Simulation summary

triclinic CsH5P2O8 [P-1, no. 2], -1.5% biaxial strain in the (100) plane
functional: GW (G₀W₀@r²SCAN)
calculated energy band gap: 8.95 eV

trigonal Sn4SSe6Te [P3m1, no. 156], +1.5% uniaxial strain along [11-20]
functional: r²SCAN+D3(BJ)
density of states within about 0.4 eV of the Fermi energy: 0.130 states/eV per atom
strain energy: 1.438 meV per atom
uniaxial normal stress (compression negative): 1.156 GPa

trigonal TaNb3Ni8 [P3m1, no. 156], +1% biaxial strain in the (10-10) plane, other dimensions held
functional: r2SCAN meta-GGA
mean NN distance: 2.495 Å
shortest Ta–X distance (X in the first shell): 2.753 Å
longest center-to-vertex distance in the Ta coordination polyhedron: 3.046 Å

cubic Ti7InN2 [Fm-3m, no. 225]
functional: HSE06 hybrid DFT
formation enthalpy: -0.87 eV per atom

orthorhombic Sc5Ga3N8 [Cmm2, no. 35]
functional: HSE06 hybrid DFT
formation enthalpy: -1.32 eV per atom

monoclinic MgVI4 [P2/m, no. 10]
functional: rev-vdW-DF2
K0: 20 GPa

BaYRe4P4 [P4/mmm], at 3 GPa
functional: r²SCAN+rVV10
density of states within about 0.2 eV of the Fermi energy: 0.501 states/eV per atom

orthorhombic Ti2MoWAg6Al6 [Fmmm, no. 69], +2.4% uniaxial strain along [010], other dimensions held
functional: PET-OMAD-S (machine-learned potential)
strain energy: 4.683 meV per atom
uniaxial normal stress (compression negative): 3.942 GPa

IrTl2BiO8 [Cmmm]
functional: r²SCAN+SOC
density of states within about 0.4 eV of the Fermi energy: 0.140 states/eV per atom
largest atomic spin magnetic moment: 0.968 μ_B
largest orbital moment magnitude on any atom: 0.009 μ_B

WSBr4 [P-1], on the lattice of WSCl4
functional: r²SCAN+D3(BJ)
mean NN distance: 2.327 Å
average first-shell bond length around the Br site: 2.448 Å

rhombohedral SrGe2P2 [R-3m, no. 166], -0.75% uniaxial strain along [0001]
functional: r²SCAN+rVV10
mean transverse normal strain: 0.140 %

monoclinic SnPt2SeS2 [C2/m, no. 12]
functional: GGA-PBEsol
volume: 20.0 Å3/atom

tetragonal Ag5Au2 [I4/mmm, no. 139], -2% biaxial strain in the (100) plane
functional: HSE06 hybrid DFT
average in-plane stress (tensile positive): -4.099 GPa

MnCoP [P-62m]
functional: GGA-PBEsol
vt (polycrystal): 3.984 km s⁻¹
Debye temperature from elastic wave velocities: 596.7 K

Cu3Pb3Se5Te [P3m1]
functional: HSE06 hybrid DFT
calculated energy band gap: 0.00 eV

rhombohedral P8S9 [R-3m, no. 166]
functional: rev-vdW-DF2
volume: 18.3 Å3/atom

monoclinic In7AlAs2Sb6 [Pm, no. 6]
functional: DFT-LDA
remark: doubtful: it includes the strain energy of another functional's geometry
formation enthalpy: -0.12 eV per atom

monoclinic C22H14N2 [P21/c, no. 14], at 3 GPa
functional: DFT-LDA
volume: 7.6 Å3/atom
measured: C22H14N2 (P21/c) at ambient pressure: volume = 9.59 Å³/atom (293 K, diffraction)

Pt4NiCu5 [P4/mmm]
functional: vdW-DF-cx
magnetization M: 0.04 Bohr magnetons per atom

hexagonal MnFeGe [P63/mmc, no. 194], at 9 GPa
functional: OFR2
magnetization M: 0.91 Bohr magnetons per atom

tetragonal YMn2PbSi [I4mm, no. 107]
functional: DFT-LDA
remark: not the ground state
volume: 17.3 Å3/atom

orthorhombic Au2SiSe3 [Cmc21, no. 36]
functional: DFT-LDA
remark: doubtful: it relaxed to a cell whose proportions differ from the given one's by over 8%
calculated lowest direct bandgap: 0.944 eV

tetragonal Sc3Cu4 [I4/mmm, no. 139], -1.6% biaxial strain in the (001) plane
functional: r²SCAN+rVV10
density of states within about 0.2 eV of the Fermi energy: 0.542 states/eV per atom
spin polarisation in the vicinity of the Fermi level: 33.13 %
largest atomic spin magnetic moment: 0.347 μ_B

monoclinic Na2Li4Ac2BiSb3 [Cm, no. 8]
functional: SOGGA
volume: 25.2 Å3/atom

triclinic C6H4F8N2O6 [P-1, no. 2]
functional: HSE06+D3
calculated energy band gap: 6.35 eV

rhombohedral SnSi3O6 [R-3, no. 148]
functional: r²SCAN+rVV10
directional harmonic mean hole mass ⟨1/mh*⟩⁻¹: 0.452 m_0
energy per atom referenced to the R3-ordered phase with 46% unlike pairs: 26.17 meV per atom

rhombohedral MgZn4Se2Te3 [R3m, no. 160], +1% uniaxial strain along [11-20]
functional: r2SCAN meta-GGA
calculated energy band gap: 1.11 eV

TaW6Ru [P4/mmm]
functional: HSE12s
calculated energy band gap: 0.00 eV

orthorhombic selenium dioxide (SeO2) [Pmc21, no. 26], at 4 GPa
functional: HSE06+D3
cell length a: 4.980 Å
unit cell dimension b: 4.398 Å
c: 7.068 Å
mass density: 4.761 g/cm³
mean NN distance: 1.677 Å
shortest O–X distance (X in the first shell): 1.623 Å
measured: SeO2 (selenolite, P42/mbc) at ambient pressure: density = 4.162 g/cm³

tetragonal RhPt2Cu4Ni [I4/mmm, no. 139], -1.5% biaxial strain in the (001) plane, other dimensions held
functional: r²SCAN+SOC
density of states within about 0.2 eV of the Fermi energy: 1.159 states/eV per atom
strain energy: 8.718 meV per atom
average in-plane stress (tensile positive): -7.462 GPa

ZrTeSe [P-3m1], on the lattice of PdTeSe
functional: r²SCAN+D3(BJ)
elastic tensor component C33: 197.7 GPa
elastic tensor component C44: 84.65 GPa
νH: 0.357

monoclinic PuGe2 [C2/c, no. 15]
functional: DFT-LDA
density of states within about 0.4 eV of the Fermi energy: 2.179 states/eV per atom
largest atomic spin magnetic moment: 4.923 μ_B